At the r2SCAN meta-GGA level, Pd2Ga2O7 (C2/m) shows a mass density of 5.37 g/cm³, a ΔE vs. competing phases of 17 meV atom⁻¹ and an energy of cohesion of 4.25 eV/atom. At the HSE06 hybrid DFT level, GeSi3 (I-42d) (temperature: 300) shows a lattice thermal conductivity along the most conductive direction at 300 K from the Boltzmann transport equation with HSE06 of 73.92 W m-1 K-1, an isotropic average of κl at 300 K in the absence of isotopic disorder (HSE06 Boltzmann transport calculation) of 78.28 W m-1 K-1, a 4ph share of the total scattering rate of heat-carrying phonons at 300 K (HSE06 phonon BTE) of 5.8 %, a phonon mean free path at which the normalized cumulative κL reaches 0.5 (BTE with HSE06, T = 300 K) of 1511.2 nm, a lattice contribution to the a-axis thermal conductivity at 300 K (HSE06 + BTE) of 73.92 W m-1 K-1 and a BTE-calculated LTC along the b axis at 300 K using HSE06 of 73.92 W m-1 K-1. As measured, Si0.75Ge0.25 (alloy, amorphous) has a thermal conductivity of 0.76 W/(m K) (film, differential 3-omega). According to r2SCAN meta-GGA, CaC2-type barium peroxide has a heat of formation of -2.09 eV/atom. As measured, BaO2 (I4/mmm) has a formation enthalpy of -634.2 kJ/mol (298 K, Kubaschewski thermochemical tables). According to HSE06, with r²SCAN's spin-orbit correction, cuprous selenide (Pca21) (wavelength: 980, thickness: 1500, diameter: 20, bias: 2, gap: HSE06, bands: hse06) has a calculated band gap energy Eg of the photodiode material of 0.85 eV. At the r²SCAN+rVV10 level, Cd4Sb3As (P21) shows a calculated bandgap of 0.22 eV. At the r2SCAN meta-GGA level, lanthanum tantalate (Pna21) shows a volume of 13.7 Å3/atom. Experiment gives LaTaO4 (Cmc21) a volume of 13.61 Å³/atom (diffraction). At the HSE06 hybrid DFT level, strontium metatantalate (P-31m) (remark: without LO-TO splitting) shows a highest phonon wavenumber at q = 0 (without LO–TO splitting) of 781 cm⁻¹. At the r2SCAN meta-GGA level, Rb3Ag (P21/m) shows a volume of 66.2 Å3/atom. At the HSE06 with spin-orbit coupling level, germanium monosulfide (C2/m) shows a bandgap calculated using HSE06 with SOC of 0.00 eV and a signed inversion gap at the HSE06 level (positive if normal, negative if inverted) of 0.26 eV. According to r2SCAN meta-GGA, D03 LaMg3 has a mass density of 3.33 g/cm³, a ΔE vs. competing phases of -24 meV atom⁻¹, an energy of cohesion of 2.42 eV/atom and a total density of states (TDOS) at EF of 0.47 per eV per atom. According to r2SCAN meta-GGA, Ni3In2Ga (P6/mmm) has an intrinsic resistivity at 300 K of 7.5 μΩ cm. At the r2SCAN meta-GGA level, KBa3Ti2Ta2O12 (P-4m2) shows a √⟨v_F²⟩ of 3.83 10⁵ m/s, a ħω_p,a of 2.47 eV, an ωp (E ∥ b) of 2.47 eV and a plasma frequency along the c axis of 2.47 eV. At the r²SCAN+rVV10 level, Tl3InSe4 (I-42m) (temperature: 300) shows a κph ∥ c (300 K, BTE, r2SCAN) of 0.96 W m-1 K-1. At the r²SCAN+rVV10 level, WMoSeS3 (P3m1) shows a volume of 18.7 Å3/atom. At the anisotropic Eliashberg theory in r²SCAN level, MnP-type WP (Pnma) shows a Tc within anisotropic Migdal-Eliashberg theory at the r2SCAN level of 1.3 K. As measured, WP (Pnma) has a superconducting temperature of 1.01 K (B31). At the r²SCAN+rVV10 level, beta-magnesium arsenide (P-3m1) (temperature: 300) shows a κph ∥ c (300 K, BTE, r2SCAN) of 2.48 W m-1 K-1.